First-principles data

Calculations on TiO₂ [I4₁/amd, tetragonal] (keeping the HfO₂ lattice) with MACE-MPA-0+D3(BJ) (machine-learned potential) (remark: without LO-TO splitting) yield a highest-frequency Γ mode without LO–TO splitting of 458 cm^-1. In experiments on unstrained TiO2 (rutile, P42/mnm), the highest zone-centre phonon is 826 cm⁻¹ (single crystal, B2g mode).
Calculations on W6CoPt [P4/mmm] with DFT-PBEsol yield a cell volume per atom of 15 Å^3/atom.
With PET-MAD-S 1.6+D3(BJ) (machine-learned potential), we obtain for Ba₃Si₄ [P4₂/mnm, tetragonal] a cell volume per atom of 30 Å^3/atom.
With PBE+D4, we obtain for α-MgH₂ [P4₂/mnm, tetragonal] a calculated energy gap of 3.7 eV.
With DFT (LDA), we obtain for LaYSc₂O₆ [I4̄2m, tetragonal] (remark: doubtful) a direction-averaged hole mass m_h (harmonic mean) of 1.008 m₀.
Calculations on Co₂ZrSi₂ [I4/mmm, tetragonal] (+3% biaxial strain parallel to (001)) with DFT-PBEsol yield a lattice parameter a of 3.814 angstrom, a lattice parameter c of 9.352 angstrom, a theoretical density of 6.475 g/cm³, an average nearest-neighbour interatomic distance of 2.378 angstrom, a d_min(Co–first shell) of 2.237 angstrom and a longest Co bond length in the first coordination shell of 2.237 angstrom.
With DFT-PBEsol, we obtain for LiCuZr4Sb6 [I-42m] (-1% uniaxial strain along [110]) a cell volume per atom of 22 Å^3/atom.
Calculations on ordered ZnS₀.₂Se₀.₈ [R3m, rhombohedral] (+0.5% biaxial strain parallel to (0001)) with PET-MAD-S 1.6+D3(BJ) (machine-learned potential) yield a cell volume per atom of 22 Å^3/atom.
Calculations on MnSO4 [Cmcm] with HSE03 yield a net spin moment of 0.8 μB/atom.
With DFT-PBE, we obtain for GeO2 [Pnma] a static relative permittivity of 11. As measured, GeO2 (P42/mnm) has a static permittivity of 14.5 (single crystal, in the basal plane, infrared reflectance).
Calculations on GeC [P6₃/mmc, hexagonal] with DFT (LDA) yield a heat of formation of 1.0 eV per atom.
Calculations on an ultrathin sheet of Sn₃Se₄S₂ with DFT-r2SCAN yield a CBM depth below vacuum of 5.2 eV.
Calculations on AgCu₂In [F4̄3m, cubic] (at 2 gigapascals) with DFT-r2SCAN yield an electronic density of states near the Fermi level (within about 0.2 eV) of 0.254 states/eV per atom and a mean Fermi speed of 13.45 10⁵ m/s.
With DFT-r2SCAN, we obtain for ErTiC₄ [Pmmm, orthorhombic] (keeping the ErHfC₄ lattice) an electronic density of states near the Fermi level (within about 0.2 eV) of 0.510 states/eV per atom, a spin polarization ratio near the Fermi energy of -44.45 % and a maximum local spin moment of 2.707 μB.
With DFT-r2SCAN, we obtain for ordered SrZr₀.₂₅Ti₀.₇₅O₃ [Pmmm, orthorhombic] (under biaxial strain of +1% in the (010) plane, other dimensions fixed) (remark: doubtful) a direction-averaged hole mass m_h (harmonic mean) of 1.282 m₀.
Calculations on InN with PET-OMAD-S (machine-learned potential) (remark: without LO-TO splitting) yield a highest-frequency Γ mode without LO–TO splitting of 554 cm^-1. In the lab, InN (F-43m) shows a highest zone-centre phonon of 457 cm⁻¹ (film, Raman scattering).